First-principles data

With DFT (LDA), we obtain for the (100) surface plane of InGa2Sn intermetallic (space group No. 129) (7.4 Å film) (remark: doubtful) an average DOS within approximately ±0.2 eV of the Fermi level of 0.336 states/eV per atom.
With DFT (PBEsol), we obtain for La4Pd3PtP2As2O4 (space group No. 42) a calculated VBM–CBM gap of 0.00 eV.
With DFT (PBEsol), we obtain for Hf substituting for Ni (14-fold site) in Ti3Ni4 intermetallic (space group No. 148) (1 in 16) an average DOS within approximately ±0.4 eV of the Fermi level of 1.099 states/eV per atom.
With BEEF-vdW, we obtain for BaIrO3 (space group P63mc) a volume per atom of 15.6 Å3/atom. Experiment gives BaIrO3 (Pm-3m) a volume of 13.79 Å³/atom (diffraction).
Calculations on Co substituting for vanadium in scheelite-type yttrium vanadate (1 in 4) with r²SCAN-L yield a total spin magnetic moment of the cell of 4 Bohr magnetons and a largest single-site spin moment (m_max) of 2.246 Bohr magnetons.
With SOGGA, we obtain for neutral Sc on the Hf site (next to 3 Hf, 1 Sc and 12 Zn) in ScHf3Zn8 intermetallic (space group No. 156) (36-atom cell, from the pure elements) (remark: doubtful: it includes the strain energy of another functional's geometry) a defect formation energy of -0.32 eV.
With MACE-MPA-0 (machine-learned potential), we obtain for the manganese ruthenium bismuth phosphide MnRuBiP3 (space group No. 6) a Hill shear modulus of 49.07 GPa, a VRH Young's modulus of 123.8 GPa, a maximum zone-centre phonon frequency ω_max of the modelled cell of 351.5 cm⁻¹, a MnRuP4–MnRuBi4 mixing energy (P2/m endmembers as reference) of 146.9 meV atom⁻¹, a VRH Poisson's ratio of 0.261 and a vL (polycrystal) of 4.447 km s⁻¹.
With DFT (r2SCAN), we obtain for CdIn4P4Se (space group No. 160) an electron effective mass m* of 0.07 m_e.
Calculations on the neodymium copper silicide NdCuSi (space group No. 194) with PBEsol+U+D3(BJ) yield a net magnetization of 1.03 μ_B/atom.
Calculations on the (010) GeSiN2O surface (space group No. 9) (11.3 Å film) with hybrid DFT (HSE06) yield an E_vac − E_CBM of 3.47 eV.
Calculations on UFe2CSi (space group No. 63) with hybrid DFT (HSE06) (remark: doubtful: it includes the strain energy of another functional's geometry) yield an E_f of -0.02 eV per atom.
With DFT (r2SCAN), we obtain for Ta5TiIn2 intermetallic (space group No. 139) a volume per atom of 18.5 Å3/atom.